CrCuSr2O4 (P4/mmm) by PBEsol (remark: not the ground state) => formation energy from the elements -2.01 eV per atom
SnCuIn2 (P2_1/m) by PBEsol => average DOS within approximately ±0.2 eV of the Fermi level 0.395 states/eV per atom
Al3InSb2As2 (C2) by r²SCAN+D3(BJ) => calculated smallest direct gap 1.632 eV
Al2NP (P-6m2) by PBEsol (remark: doubtful: it includes the strain energy of another functional's geometry) => formation energy from the elements 0.05 eV per atom
Al2BiLaO6 (R32) by LDA => average volume per atom 10.5 Å^3/atom
TaNb5N6 (Cm), +3% biaxial strain in the (001) plane by PET-OMAD-S (machine-learned potential) => strain energy per atom 31.85 meV atom⁻¹, mean in-plane stress σ∥ (positive = tensile) 15.57 GPa
Sr2ZrTiO6 (Amm2) by mBJ (remark: doubtful) => electron effective mass m* 3.32 m_e
Mo4InSe8 (F-43m) by MACE-MPA-0 (machine-learned potential) => GH 32.15 GPa, VRH Young's modulus 84.34 GPa, C11 110.9 GPa, C12 56.44 GPa, C44 35.91 GPa, Poisson's ratio (Voigt–Reuss–Hill average) 0.312
NiPtFe2 (P2/m), (001)-plane biaxial strain: +0.75% by RPBE => average DOS within approximately ±0.2 eV of the Fermi level 0.926 states/eV per atom, Fermi velocity averaged over the Fermi surface 3.061 10⁵ m/s, near-EF spin polarization -64.15 %, largest atomic spin magnetic moment 2.887 μB
Si4GeSn3 (P2) by PBEsol => average DOS within approximately ±0.2 eV of the Fermi level 0.040 states/eV per atom
NbTaC2 (P-6), at a pressure of 5 GPa by PBE => a 5.261 Å, cell parameter along the c axis 6.014 Å, crystallographic density Dx 10.29 g cm⁻³, mean nearest-neighbour distance 2.158 Å, shortest bond length from C to its first coordination sphere 2.140 Å, maximum first-shell C–neighbour separation r_max 2.204 Å
scandium monotelluride (P6_3/mmc), +3% strain applied along the [11-20] axis by PET-OMAD-S (machine-learned potential) => average volume per atom 24.6 Å^3/atom [observed: unstrained ScTe (P63/mmc): volume 24.71 Å³/atom (293 K, diffraction)]
copper(II) sulfide (P4_2/mmc), +0.8% strain applied along the [100] axis by MACE-MPA-0 (machine-learned potential) => strain energy per atom 0.239 meV atom⁻¹, applied uniaxial stress (σ > 0 for tension) 0.538 GPa
cubic strontium stannate (Pm-3m), +1% strain applied along the [111] axis by PBEsol => average volume per atom 13.5 Å^3/atom [observed: unstrained SrSnO3 (Pnma): volume 13.07 Å³/atom (diffraction)]
CuSrCaO3 (Imm2) by LDA => average volume per atom 12.8 Å^3/atom
BiSbTe3, 2D sheet, biaxially strained in plane by +0.8% by HSEsol => calculated E_gap 1.05 eV
GaNaCs2F6 (Fm-3m) by PBE => calculated E_gap 6.14 eV
CuNiRh2 (Cm), -0.75% strain applied along the [100] axis by LDA => average volume per atom 12.0 Å^3/atom
LiBTe2 (R3m) by PBE => softest optical mode frequency at q = 0 (negative if unstable) 26.65 cm⁻¹
Hg2PI (R3m), +2.4% strain applied along the [11-20] axis by r²SCAN+D4 (remark: doubtful: the gap is so narrow that the bands may be crossed or inverted) => calculated E_gap 0.05 eV
zirconium tetrabromide (P2/c) by r²SCAN+D3(BJ) => shortest bond length from Br to its first coordination sphere 2.479 Å, maximum first-shell Br–neighbour separation r_max 2.825 Å
NbHf4CrN6 (P-3m1), +2.4% strain applied along the [0001] axis by PET-OMat-S (machine-learned potential) => average volume per atom 11.1 Å^3/atom
AlInAsN (Pmm2), (001)-plane biaxial strain: +0.75% by PBE+D3 (remark: doubtful: the k-mesh, or the interpolation on it, may be too coarse) => average DOS within approximately ±0.2 eV of the Fermi level 0.272 states/eV per atom
TiGeSi4N8 (I-4) by PBE0 => calculated smallest direct gap 4.720 eV